| Crystal | Space group | Case | Method | Theoretical Eg [eV] | measured |
|---|---|---|---|---|---|
| copper germanium sulfide | C2221, no. 20 | no spin | HSE06 hybrid DFT | 1.44 | Cu2GeS3 (Cc): band gap 1.59 eV (exciton photoluminescence) |